At the DFT (PBE) level, the strontium zirconium oxide Sr3Zr2O7 (I4/mmm, tetragonal) (on the lattice of Sr3Ti2O7) shows a hole mass (harmonic mean over directions) of 1.328 m_e.
According to DFT (PBEsol), Mg2GeSiAs4 (I-4) (at 10 GPa) has a theoretical band gap of 0.00 eV.
At the PBE+D3(BJ) level, the tin sulfide SnS2 (I-42d, tetragonal) (remark: without LO-TO splitting) shows a top optical phonon of 342 cm⁻¹. Measurements on SnS2 (P-3m1) find a highest zone-centre phonon of 339 cm⁻¹ (single crystal, room-temperature far-infrared reflectivity).
According to PBE+U, CaCoCrO4 (Pnma) has a net moment of 0.00 μB per atom.
At the DFT (PBE) level, the yttrium scandium aluminum nitride YScAl2N4 (Pmm2, orthorhombic) shows a longest distance from Al to its first shell of neighbours of 2.303 Å.
According to DFT (PBEsol), ordered Si0.5Ge0.5 (Pmma, orthorhombic) has a bulk modulus of 82 GPa.
At the PET-MAD-S 1.6+D3(BJ) (machine-learned potential) level, ordered GaTe0.5Se0.5 (P63mc, hexagonal) (-1.5% biaxial strain in the (0001) plane) shows an energy relative to the unstrained cell of 4.059 meV/atom and a mean in-plane stress, positive in tension of -1.619 GPa.
According to DFT (LDA), B3 AlAs (+3% shear strain between [001] and [110]) (remark: doubtful) has a mean electron mass of 0.31 electron masses. Experimentally, unstrained AlAs (F-43m) has an electron mass of 0.35 m_e (density-of-states, approximate).
According to DFT (LDA), h-BN (P63/mmc) (-0.8% uniaxial strain along [1-100]) (remark: doubtful: the k-points may have missed a band edge, or a crossing of bands) has a theoretical smallest direct gap of 3.464 eV. As measured, BN (hexagonal layered, P63/mmc) has a smallest direct gap of 6.36 eV (film, 300 K, photocurrent excitation spectroscopy).
At the DFT (PBE) level, Hf3Ti5Si8 (Pm) shows a lattice constant a of 6.699 Å, a lattice constant b of 3.704 Å, a lattice constant c of 10.20 Å, a density of 6.560 g/cm³, a mean distance to the nearest neighbour of 2.520 Å and a β of the conventional cell of 90.30 °.
According to DFT (r2SCAN), the ruthenium aluminum boride RuAl2B6 (R-3m, rhombohedral) (R-3m order with 58% unlike pairs) has a density of states within about 0.4 eV of the Fermi level of 0.274 states/eV per atom and an energy relative to the R-3m order with 67% unlike pairs of 11.96 meV/atom.
According to GW (G₀W₀@PBE), the indium gallium aluminum nitride In2GaAlN4 (P3m1, trigonal) (at 12 GPa) has a theoretical band gap of 1.46 eV.
According to PET-OMat-S (machine-learned potential), Fe6PdPt (P4/mmm) has a shear modulus (Hill average) of 35.82 GPa, a Young's modulus (Hill average) of 98.03 GPa, an elastic constant C11 of 143.6 GPa, an elastic constant C12 of 113.1 GPa, an elastic constant C13 of 116.5 GPa and an elastic constant C33 of 138.5 GPa.
At the DFT (r2SCAN) level, the tantalum vanadium tungsten nitride TaVWN3 (Amm2, orthorhombic) (-2.4% uniaxial strain along [001]) shows a volume of 9.8 Å³ per atom.
At the r2SCAN+rVV10 level, HfTi2NbN4 (Pmm2) (at 6 GPa) shows a density of states within about 0.2 eV of the Fermi level of 0.376 states/eV per atom.
At the DFT (PBE) level, GaAlAsSb (P3m1) shows a bulk modulus of 54 GPa.
At the rev-vdW-DF2 level, intermetallic TiW2 (P-3m1, trigonal) shows a density of states within about 0.2 eV of the Fermi level of 1.049 states/eV per atom and a mean Fermi velocity of 3.831 10⁵ m/s.
At the EAM (force field) level, intermetallic Fe2Co3Au3 (Pmmm, orthorhombic) (at 8 GPa) shows a volume of 12.8 Å³ per atom.
According to PW91, the cadmium zinc telluride Cd2ZnTe3 (I-4m2, tetragonal) has a volume of 34.6 Å³ per atom.
According to vdW-DF-cx, intermetallic HfAl (P-6m2, hexagonal) (+1% uniaxial strain along [1-100]) has a volume of 19.3 Å³ per atom.
According to DFT (PBE), the copper gallium tungsten oxide CuGaW2O8 (P2, monoclinic) (-1% uniaxial strain along [100]) has a longest distance from O to its first shell of neighbours of 2.244 Å and a mean transverse strain of 0.298 %.
According to Stillinger-Weber (force field), ordered Hg0.5Zn0.5Se (P3m1, trigonal) has a shear modulus (Hill average) of 22.79 GPa, a Young's modulus (Hill average) of 60.59 GPa, an elastic constant C11 of 100.1 GPa, an elastic constant C12 of 47.17 GPa, an elastic constant C13 of 38.66 GPa and an elastic constant C33 of 86.00 GPa.
At the GFN1-xTB (tight binding) level, ordered Sn0.25Ge0.75 (P63mc, hexagonal) (+0.5% biaxial strain in the (0001) plane) shows a volume of 26.3 Å³ per atom.
At the DFT (PBE) level, intermetallic PtIn2 (I4/mcm, tetragonal) (on the lattice of PtTl2) shows an elastic constant C44 of 11.11 GPa, a Poisson's ratio (Hill average) of 0.309, a longitudinal speed of sound in a polycrystal of 2.706 km/s, a transverse speed of sound in a polycrystal of 1.424 km/s and an elastic Debye temperature of 165.7 K.
At the DFT (r2SCAN) level, ordered Si0.5Sn0.5 (Cm, monoclinic) shows a volume of 26.9 Å³ per atom.
According to DFT (LDA), the molybdenum antimonide MoSb (P63/mmc, hexagonal) (remark: doubtful) has a mean Fermi velocity of 3.522 10⁵ m/s.
At the DFT (PBE) level, intermetallic VCoAg (Imm2, orthorhombic) (remark: doubtful) shows a theoretical band gap of 0.00 eV.
According to DFT (r2SCAN), the hafnium tungsten oxide HfWO5 (Pmm2, orthorhombic) (+2% biaxial strain in the (001) plane) has a volume of 14.6 Å³ per atom.
At the DFT (PBE) level, Hf2CSi (R-3m, rhombohedral) shows a density of states within about 0.2 eV of the Fermi level of 0.362 states/eV per atom and a mean Fermi velocity of 5.802 10⁵ m/s.
According to PBEsol+D3, ordered CdS0.5Se0.5 (P-4m2, tetragonal) (+2% uniaxial strain along [100], other dimensions held) has a lowest optical phonon at the zone centre (negative if imaginary) of 45.82 cm⁻¹.
According to MACE-MPA-0 (machine-learned potential), the titanium yttrium oxide Ti4Y2O9 (R3, rhombohedral) (remark: without LO-TO splitting) has a top optical phonon of 466 cm⁻¹.
According to PBE+D3, the bismuth sulfide BiS2 (C2/m, monoclinic) has a volume of 24.6 Å³ per atom.